Calculated properties

| crystal | symmetry | functional | computed energy band gap [eV] | expt. |
|---|---|---|---|---|
| tetragonal AcAlF6 | P4/nmm | r2SCAN+rVV10 | 6.14 | - |
| tetragonal strontium yttrium tantalate | I4/m | DFT-r2SCAN | 4.44 | Sr2YTaO6 (P21/c): optical gap 4.7 eV (at room temperature, from the onset of optical absorption) |
| hexagonal KHg2Tl | P63/mmc | DFT-r2SCAN | 0.00 | - |
| SnAs2Te4 | R3m | r2SCAN+rVV10 | 0.00 | - |
| KVO3 | Pm-3m | DFT-PBE | 0.07 | KVO3 (Pbcm): band gap 3.1 eV (powder, 295 K, diffuse reflectance) |
| RbGe3AsS5 | Cc | r2SCAN+rVV10 | 1.50 | - |
| tetragonal potassium tetrachlorogallate | I-4 | DFT-HSE06 | 6.07 | - |
| orthorhombic SrFe2O4 | Ama2 | PBE+U | 2.87 | - |
| RhPS | P213 | DD-r2SCANH with spin-orbit coupling | 2.01 | - |
| Rb2LiGaF6 | Fm-3m | TASK | 9.38 | - |
| Ca2IrAlP2 | Ibam | DFT-HSE06 | 0.00 | - |
| cubic chromium(III) nitride | - | DFT-r2SCAN | 0.00 | - |
| orthorhombic BiIrSe2S | Pnma | DFT-HSE06 | 1.04 | - |
| trigonal Pb2ThGe2O8 | P3 | DFT-r2SCAN | 3.14 | - |
| tetragonal NaBiCd2F8 | I4/mmm | DFT-HSE06 | 5.62 | - |
| hexagonal Ba5Ta4S15 | P63/mmc | HSEsol | 0.67 | - |
| triclinic NaLi(HSO4)2 | P1 | DFT-HSE06 | 7.59 | - |
| hexagonal lithium strontium orthophosphate | P63 | DFT-HSE06 | 6.14 | - |
| Fe2AsP | P21/m | DFT-r2SCAN | 0.00 | - |
| aluminium orthophosphate tridymite | P63mc | DD-r2SCANH | 10.56 | AlPO4 (phase not stated): optical gap 8.1 eV |
| foordite tin niobate | - | DFT-HSE06 | 2.50 | optical gap 2.3 eV (powder, diffuse reflectance) |
| Rb3Pb3Bi | R3c | DFT-HSE06 | 1.24 | - |
| LuMo2Si2 | I4/mmm | DFT-PBE | 0.00 | - |
| tetragonal Cs4Li2RuP4 | P-42m | DFT-r2SCAN | 0.60 | - |
| Sr2PdO3 | Immm | DFT-HSE06 | 2.05 | - |
| tetragonal MnRuRhP | P4/nmm | DFT-r2SCAN | 0.00 | - |
| monoclinic Cu4NbS4Cl | C2 | r2SCAN+rVV10 | 1.72 | - |
| Y2NI2F | Pccm | DFT-HSE06 | 4.01 | - |
| Au2S | Pn-3m | HSEsol | 2.70 | - |
| Cu2ZnSiSe4 | I-42m | HSE06+D3 | 1.76 | Cu2ZnSiSe4 (Pmn21): band gap 2.35 eV (roughly, a direct gap, at room temperature, by electrolyte electroreflectance, on a single crystal) |
| trigonal disodium sulfite | P-3 | DFT-HSE06 | 6.44 | - |
| RbBiHf2O6 | Amm2 | HSEsol | 4.64 | - |